GGA-PBE predicts that a sheet of PtPdSe2Te2 (remark: doubtful) has an ionization energy of 5.1 eV.
HSE gives the (110) surface of galena (PbS) in Fm-3m (10.6 Å film) an ionization energy of 4.6 eV. In the lab, PbS (Fm-3m) shows an ionisation energy of 5 eV (photoemission threshold).
r²SCAN predicts that a (11-20)-oriented surface of Mg3STe2 in P3m1, no. 156 (slab thickness = 6.5 Å) has an ionization energy of 5.9 eV.
HSE06@PBE predicts that a (010)-oriented surface of CaMgF4 in Cmmm, no. 65 (slab thickness = 3.6 Å) has an ionization energy of 8.6 eV.
DFT-LDA gives a nanosheet of MnP2SnSeS5 (remark: doubtful) an ionization energy of 5.3 eV.
PBE+D3 gives a (11-20)-oriented surface of CdZn2SeTe2 in P3m1, no. 156 (slab thickness = 8.5 Å) an ionization energy of 5.3 eV.
DFT-LDA gives the (001) surface of WSBr in F-43m (15.1 Å film) an ionization energy of 4.8 eV.
HSE06@PBE gives a nanosheet of cadmium dichloride in R-3m, no. 166 (3-layer slab) an ionization energy of 8.9 eV.
HSE06+D3(BJ) gives a nanosheet of Bi2Sb2Se3Te3 in Pm, no. 6 (1L) (remark: doubtful) an ionization energy of 5.4 eV.
GGA-PBEsol predicts that a (001)-oriented surface of potassium tetrathioantimonate in I-43m, no. 217 (slab thickness = 7.7 Å) has an ionization energy of 5.8 eV.
HSE06@PBE gives the (010) surface of Ga3AlN4 in Cm (4.7 Å film) an ionization energy of 6.4 eV.
GGA-PBEsol predicts that the (11-20) surface of SnGe2 in P3m1 (8.6 Å film, hydrogen-capped) has an ionization energy of 4.5 eV.
RPBE predicts that the (0001) surface of InCu3O2 in R-3m (13.0 Å film) has an ionization energy of 4.1 eV.
GGA-PBE gives the (11-20) surface of In2PAs in R3m (6.4 Å film) an ionization energy of 5.1 eV.
HSE06@PBE gives the (001) surface of MgTa2O6 in P42/mnm (18.4 Å film) an ionization energy of 8.8 eV.
PBE+U gives a (100)-oriented surface of TiVO4 in Pmn21, no. 31 (slab thickness = 7.4 Å) (remark: doubtful: the result may owe much to the strain of another method's geometry) an ionization energy of 4.9 eV.
r²SCAN gives a nanosheet of boron nitride in Fmm2, no. 42 (5-layer slab) an ionization energy of 6.1 eV.
WC gives a (001)-oriented surface of B1 yttrium(III) nitride (slab thickness = 12.3 Å) an ionization energy of 2.9 eV.
DFT-LDA gives a (11-20)-oriented surface of Ge3SSeTe in P3m1, no. 156 (slab thickness = 5.9 Å) an ionization energy of 4.9 eV.
GGA-PBE gives a (100)-oriented surface of hafnium zirconate in Pmmn, no. 59 (slab thickness = 7.2 Å) an ionization energy of 5.9 eV.
GGA-PBE gives the (100) surface of In3Ga2PAs4 in Imm2 (4.2 Å film) an ionization energy of 5.1 eV.
GGA-PBE predicts that a (11-20)-oriented surface of Cd2AsCl in P3m1, no. 156 (slab thickness = 4.5 Å) has an ionization energy of 5.5 eV.
LAK gives a nanosheet of GeSb2STe3 in R3m, no. 160 (2-layer slab) (remark: doubtful) an ionization energy of 4.4 eV.
PBE+D4 gives a (11-20)-oriented surface of LiInAsCl in R3m, no. 160 (slab thickness = 6.3 Å) an ionization energy of 5.0 eV.
vdW-DF-cx predicts that a nanosheet of brucite (H2MgO2) (4-layer slab) has an ionization energy of 4.5 eV.
GGA-PBEsol gives a sheet of SiP an ionization energy of 5.8 eV.
HSE06@PBE predicts that a nanosheet of WMoSTe3 in Pmc21, no. 26 (1L) (remark: doubtful) has an ionization energy of 4.8 eV.
DFT-LDA gives a nanosheet of GeCrTe3 in R-3, no. 148 (1L) an ionization energy of 5.1 eV.
PBE+D3(BJ) predicts that a nanosheet of diantimony triselenide in Pnma, no. 62 (2-layer slab) has an ionization energy of 5.0 eV. Measurements on Sb2Se3 (orthorhombic, Pbnm setting, Pnma) find an ionisation energy of 5.13 eV ((100) face, XPS valence band edge and secondary electron cut-off).
DFT-LDA gives a (11-20)-oriented surface of InGaNAs in R3m, no. 160 (slab thickness = 3.6 Å) an ionization energy of 5.4 eV.
WC predicts that a (11-20)-oriented surface of AlBN2 in P3m1, no. 156 (slab thickness = 8.6 Å) has an ionization energy of 5.2 eV.
r²SCAN gives the (11-20) surface of rhombohedral Al4C3 in R-3m (5.0 Å film) an ionization energy of 4.7 eV.